Calculated properties

crystal & space group & case & functional & result & experiment \\
\hline
Li2CdSTe & P3m1 & +4.5% equibiaxial strain in (0001), other strain components zero & r2SCAN+SOC & theoretical Eg^dir 1.788 eV & - \\
Ta3WTi2C6 & P-3m1 & - & vdW-DF3-opt1 & average DOS within approximately ±0.4 eV of the Fermi level 0.330 states/eV per atom & - \\
Co5Al4 & I4/mmm & -4.5% biaxial strain in the (001) plane & mBEEF & average DOS within approximately ±0.2 eV of the Fermi level 0.442 states/eV per atom; degree of spin polarisation around EF 3.17 %; largest on-site spin moment 1.325 μB & - \\
Pd4Cd3Al & I4/mmm & - & r2SCAN+SOC & average volume per atom 16 Å^3/atom & - \\
Al3B3Sb4As2 & P3m1 & - & PET-OMAD-S (machine-learned potential) & lowest zone-centre optic mode frequency (negative when imaginary) 28.13 cm^-1 & - \\
Zr2SnSSe5 & Cm & -0.8% isotropic strain within the (001) plane & r2SCAN+D3(BJ) & maximum first-shell bond length around sulfur 2.650 Å; ε⊥ (normal to the (001) plane) 0.467 % & - \\
Ti3MoCo2Si3 & Amm2 & +2% isotropic strain within the (001) plane & r2SCAN & unit-cell parameter a 3.515 Å; lattice constant b 10.98 Å; length of lattice vector c 6.450 Å; theoretical density 5.892 g/cc; mean NN distance 2.432 Å; minimum distance from Co to its nearest neighbors 2.312 Å & - \\
sulphur (S) & P2_1/c & -3.6% isotropic strain within the (100) plane & LDA & theoretical Eg^dir 2.204 eV & - \\
In4AlP3As2 & I-4m2 & fixed In4AlP3Sb2 cell & MACE-MPA-0 (machine-learned potential) & elastic constant C44 33.41 GPa; Poisson's ratio from the Hill-averaged bulk and shear moduli 0.246; polycrystalline longitudinal sound velocity 4.324 km s⁻¹; vt (polycrystal) 2.510 km s⁻¹; Debye characteristic temperature from elastic data 270.0 K & - \\
LaScOS2 & P4/nmm & - & MACE-MPA-0 (machine-learned potential) & average volume per atom 21 Å^3/atom & - \\
La3GeN2 & I4/mmm & - & PBEsol & average volume per atom 23 Å^3/atom & - \\
TiTaNb3 & Fmm2 & fixed TiTaW3 cell & r2SCAN & mean NN distance 2.744 Å; average distance from the Nb site to its first coordination shell 2.860 Å & - \\
Au2ZnSiSe2Te2 & C2 & - & rMGGAC & average electron effective mass 0.41 m0 & - \\
Ca2RuAg3O6 & C2/m & - & PBEsol & E_f -1.4 eV per atom & - \\
Mo2Ga2C & P6_3/mmc & uniaxially strained by +0.8% along [0001] & WC & average DOS within approximately ±0.2 eV of the Fermi level 0.414 states/eV per atom & - \\
Sr2RhCoN & P4/mmm & - & PBEsol & theoretical density 5.599 g/cc; mean NN distance 2.450 Å; unit-cell parameter a 5.276 Å; length of lattice vector c 3.741 Å; mean distance between the cobalt site and the 8 closest atoms 3.234 Å & - \\
Os2Au5Si & Pbam & - & HSE06 & theoretical E_gap 0.0 eV & - \\
bcc elemental iron & Im-3m & uniaxially strained by -2.4% along [111] & LDA+SOC & average DOS within approximately ±0.2 eV of the Fermi level 1.022 states/eV per atom; largest on-site spin moment 1.989 μB; largest magnitude of the atomic orbital moment μL 0.045 μB & unstrained Fe (Im-3m): ordered moment = 2.2 μB (for Fe, neutron scattering) \\
MgAg5Al4 & P4/mmm & - & PBEsol & E_f -0.1 eV per atom & - \\
neptunium (Np) & P4/nmm & +3.6% isotropic strain within the (001) plane & r2SCAN & average DOS within approximately ±0.2 eV of the Fermi level 2.568 states/eV per atom; mean carrier speed at the Fermi energy 1.812 10⁵ m/s; strain energy 70.47 meV per atom; mean in-plane stress (negative in compression) 14.62 GPa & - \\
VTl2F4 & I4/mmm & -3% biaxial strain in the (110) plane, other dimensions held & PBEsol & average DOS within approximately ±0.2 eV of the Fermi level 0.442 states/eV per atom; degree of spin polarisation around EF 72.42 %; largest on-site spin moment 1.906 μB; strain energy 12.22 meV per atom; mean in-plane stress (negative in compression) -4.058 GPa & - \\
lanthanum copper oxysulfide (LaCuOS) & P4/nmm & fixed LaCuOSe cell & PBEsol & directional harmonic mean hole mass ⟨1/mh*⟩⁻¹ 0.788 m0 & - \\
K2BaMnV2O8 & P-3m1 & -2% biaxial strain in the (11-20) plane & MACE-MPA-0 (machine-learned potential) & strain energy 4.598 meV per atom; mean in-plane stress (negative in compression) -2.468 GPa & - \\
Nb3Ni2 & P6_3/mmc & - & PBEsol & average DOS within approximately ±0.2 eV of the Fermi level 1.219 states/eV per atom & - \\